Computed values

Crystal & Symmetry & experiment & Method & V/N [A^3/atom] \\
\hline
Cu22Si7 & Fm-3m & - & r2SCAN & 12.4 \\
Ag3Sn & I4/mmm & Ag3Sn (Pmmn): volume = 18.49 Å³/atom (diffraction) & r2SCAN & 18.9 \\
Hg2Cd2ZnTe5 & C2 & - & r2SCAN+rVV10 & 33.2 \\
Ag2MgGeO4 & I-4 & - & r2SCAN & 13.7 \\
BiCu3S3 & P212121 & volume = 19.26 Å³/atom (diffraction) & r2SCAN & 19.2 \\
Pb2Cu(PO4)2 & P-1 & - & r2SCAN+U & 14.8 \\
Sr3Si9B36C & R3m & - & r2SCAN & 10.3 \\
Hg2PbSiP4 & I-4 & - & r2SCAN & 24.0 \\
Y3Mg2Cu3 & P63/mcm & - & r2SCAN & 21.3 \\
KNa2 & P63/mmc & volume = 49.76 Å³/atom (diffraction) & r2SCAN & 49.4 \\
CuAu-ordered GaAlN2 & - & - & HSE06 & 10.9 \\
CaRu2P2 & I4/mmm & - & r2SCAN+rVV10 & 15.9 \\
Sn2MoO6 & P42/mnm & - & HSE06 & 11.8 \\
KBrO4 & I41/a & KBrO4 (Pnma): volume = 16.50 Å³/atom (diffraction) & HSE06 & 17.1 \\
LiTl(CN)4 & P-43m & - & HSE06 & 24.8 \\
Ca2PF & R-3m & - & r2SCAN & 20.8 \\
KSi3As3 & Pbam & - & r2SCAN & 25.6 \\
BaIn2Sb4 & Pnma & - & r2SCAN & 33.4 \\
UMoC2 & Pnma & volume = 12.54 Å³/atom (diffraction) & r2SCAN & 12.7 \\
Hf2Ni2Si3 & C2/m & - & r2SCAN & 14.7 \\
CuSn2 & Fm-3m & - & r2SCAN & 22.1 \\
Zr2NiGe2 & C2/m & - & r2SCAN & 16.9 \\
Ti4CuO2 & Cmcm & - & r2SCAN & 12.0 \\
orthorhombic SiSe2 & - & volume = 28.25 Å³/atom (diffraction) & r2SCAN+rVV10 & 28.0 \\